| formula | symmetry | system | method | remark | result | measured |
|---|---|---|---|---|---|---|
| Pb4 S2 Se1 Te1 | Pm, monoclinic | - | PBEsol | - | density 7.889 g/cm³; mean distance to the nearest neighbour 2.875 Å; lattice constant a 4.308 Å; lattice constant b 4.300 Å; lattice constant c 12.49 Å; β of the conventional cell 90.01 ° | - |
| NbS2 | - | sheet, two layers, turned 180°, S over a hollow | LDA | - | density of states within about 0.2 eV of the Fermi level 0.800 states/eV per atom; binding energy of the two layers 0.334 J/m² | - |
| Heusler Co2FeGe | - | - | PBE | - | largest spin moment on one atom 2.846 μB | - |
| Mo2 Nb1 S8 Ta1 | Pm, monoclinic | 1/1 superlattice | r2SCAN+D3(BJ) | - | density 5.399 g/cm³; mean distance to the nearest neighbour 2.420 Å; lattice constant a 5.658 Å; lattice constant b 3.259 Å; lattice constant c 12.20 Å; β of the conventional cell 99.05 ° | - |
| Co3 Ni1 | Imm2, orthorhombic | - | PBEsol | - | volume 10.3 Å³/atom | - |
| As1 Cd2 Cl1 | P3m1, trigonal | - | PBEsol | - | formation energy -0.32 eV/atom | - |
| Hf1 Mo2 N4 Zr1 | P-6m2, hexagonal | 2/2 superlattice | PET-MAD-S 1.6 (machine-learned potential) | - | formation energy -1.05 eV/atom | - |
| ReO3-type molybdenum trioxide | Pm-3m, cubic | - | LAK | - | volume 13.9 Å³/atom | MoO3 (Pnma): volume 12.68 Å³/atom (293 K, diffraction) |
| As1 Br1 V1 | - | nanosheet, two monolayers stacked with a 180° twist, arsenic above vanadium | PBE+D3(BJ) | - | magnetic moment 0.25 μB/atom | - |
| Ge4 Ni1 Pd1 Pt2 | P21, monoclinic | 2/2 superlattice | optB88-vdW | - | volume 16.4 Å³/atom | - |
| Al1 O3 Y1 | R-3c, rhombohedral | - | MACE-MPA-0 (machine-learned potential) | - | formation energy -3.43 eV/atom | Al1 O3 Y1 (perovskite, Pnma): formation enthalpy -1813.4 kJ/mol (298 K) |
| chalcopyrite silver indium telluride | - | - | PET-OMat-S (machine-learned potential) | - | volume 35.1 Å³/atom | volume 33.02 Å³/atom (diffraction) |
| Mo4 S4 Se3 Te1 | Pm, monoclinic | - | LDA | - | electron effective mass 0.65 m_e | - |
| Cs2V2I3Br3 | P-6m2 | 1 + 1 superlattice | LDA+U | - | largest spin moment on one atom 2.705 μB | - |
| CeYCu2Zn2P4 | Pc | 2 + 2 superlattice | PBE | - | volume 18.3 Å³/atom | - |
| Bi1 Sb1 Te3 | - | nanosheet | PBE+D3 | doubtful | ionization potential 5.16 eV | - |